L12 Ni3Sn
functional: PBEsol
bulk modulus: 189 GPa

GaAl4N2P3 (R3m), (10-10)-plane biaxial strain: +0.8%
functional: r2SCAN
length of lattice vector c: 44.53 angstrom
density: 3.010 g/cm³
mean nearest-neighbour (NN) spacing: 2.105 angstrom
min. N–1NN distance: 1.873 angstrom
maximum distance from N to its first-shell neighbors: 2.149 angstrom
out-of-plane strain normal to (10-10): -0.595 %

VMoSi3C5 (P3m1)
functional: SCAN+rVV10
atomic volume: 11.0 Å3/atom

InAl3As3Sb (Amm2)
functional: r2SCAN
hole effective mass (harmonic mean over directions): 0.211 m₀

Li2CdGeSe2Te2 (Fmm2)
functional: SG4
calculated E_gap: 0.56 eV

Mo2W7 (P-3m1)
functional: PBEsol
atomic volume: 15.6 Å3/atom

MgPb2ZnTe4 (Pmm2)
functional: SCAN
calculated E_gap: 0.78 eV

LaMnNP (P4/nmm), in the ferromagnetic phase
functional: r2SCAN
mean density of states in a window of roughly ±0.4 eV centred on E_F: 0.193 states/eV per atom
spin polarisation of the electronic states near the Fermi level: 12.60 %
largest on-site spin moment: 1.992 μB

Co3Mn (P-6m2), on the lattice of Co3Pt
functional: BEEF-vdW
net spin moment: 2.10 μB/atom
experimental value: unstrained Co0.75Mn0.25 (alloy, Fm-3m): saturation moment per atom = 0.5 μB (magnetisation)

Sc4PSeS2 (P2/m), (100)-plane biaxial strain: -2%
functional: r2SCAN
mean density of states in a window of roughly ±0.2 eV centred on E_F: 0.407 states/eV per atom
E_strained − E_unstrained: 8.058 meV per atom
mean in-plane stress σ_∥ (positive = tensile): -3.384 GPa

cobalt(III) oxide (Co2O3) (Ia-3), with the lattice vectors of Mn2O3
functional: SevenNet-0 (machine-learned potential)
remark: without LO-TO splitting
highest optical phonon frequency at Γ: 391 cm⁻¹

Zr3Ni2Cu (P4/mmm)
functional: r2SCAN
mean density of states in a window of roughly ±0.2 eV centred on E_F: 1.143 states/eV per atom

Pb2HgS2Te (Cm)
functional: r2SCAN
E_form: -0.40 eV atom⁻¹

SnMgSSe, sheet, +2.25% biaxial strain in its plane
functional: PBEsol
conduction-band effective mass: 0.22 m₀

Y2SnTe4 (Cm), at 1 GPa
functional: r2SCAN
calculated minimum direct energy gap: 0.895 eV

wurtzite MgTe (P63mc)
functional: r2SCAN
hole effective mass (harmonic mean over directions): 0.507 m₀
G_H: 13.47 GPa
E_Hill: 36.12 GPa
C11: 57.08 GPa
C12: 30.95 GPa

zinc oxide (ZnO)
functional: LDA
conduction-band effective mass: 0.15 m₀
experimental value: electron mass = 0.24 mₑ

Gd3TiO (P-4m2)
functional: SevenNet-0 (machine-learned potential)
E_form: -1.04 eV atom⁻¹

Pb4PSbBr2 (P2/m)
functional: vdW-DF2
E_form: -0.52 eV atom⁻¹

LaAg2Sn2 (I4/mmm)
functional: LDA
mean density of states in a window of roughly ±0.2 eV centred on E_F: 0.278 states/eV per atom

TaPt3 (Pmmn)
functional: PET-OMat-S (machine-learned potential)
atomic volume: 15.9 Å3/atom
experimental value: volume = 15.39 Å³/atom (diffraction)

Ti4PbSb (P-6m2)
functional: SevenNet-l3i5 (machine-learned potential)
lowest zone-center optical phonon frequency (negative if imaginary): -69.73 cm⁻¹

C18H10F3NO6S4 (P-1), at 3 GPa
functional: PBE0
calculated minimum direct energy gap: 2.387 eV

Y3Co4As4 (Immm)
functional: HSE06
remark: doubtful: it includes the strain energy of another functional's geometry
E_form: -0.75 eV atom⁻¹

WCo4Al5 (P4/mmm)
functional: r2SCAN+rVV10
calculated E_gap: 0.00 eV

La2Mn3ZnSi4 (P-4m2)
functional: SevenNet-l3i5 (machine-learned potential)
remark: without LO-TO splitting
highest optical phonon frequency at Γ: 342 cm⁻¹

dibromogermane (GeH2Br2) (C2/c)
functional: G0W0+BSE
E_B of the lowest-lying direct exciton: 1.440 eV
lowest dipole-allowed exciton energy: 5.965 eV
589 nm refractive index with excitonic contributions included: 1.832

VWS3Se (R3m)
functional: rev-vdW-DF2
mean density of states in a window of roughly ±0.2 eV centred on E_F: 0.292 states/eV per atom
spin polarisation of the electronic states near the Fermi level: -29.17 %
largest on-site spin moment: 0.708 μB

CoNi4Cu3 (P2/m), +2% biaxial strain in (001), no Poisson relaxation
functional: r2SCAN
net spin moment: 0.49 μB/atom

C24H18NPS (P-1), at 1 GPa
functional: r2SCAN+D3(BJ)
hole effective mass (harmonic mean over directions): 3.836 m₀

Ba3GeO (Pm-3m)
functional: LAK
E_form: -1.42 eV atom⁻¹

Hg5SnSTeSe4 (Cm)
functional: PBEsol
atomic volume: 23.7 Å3/atom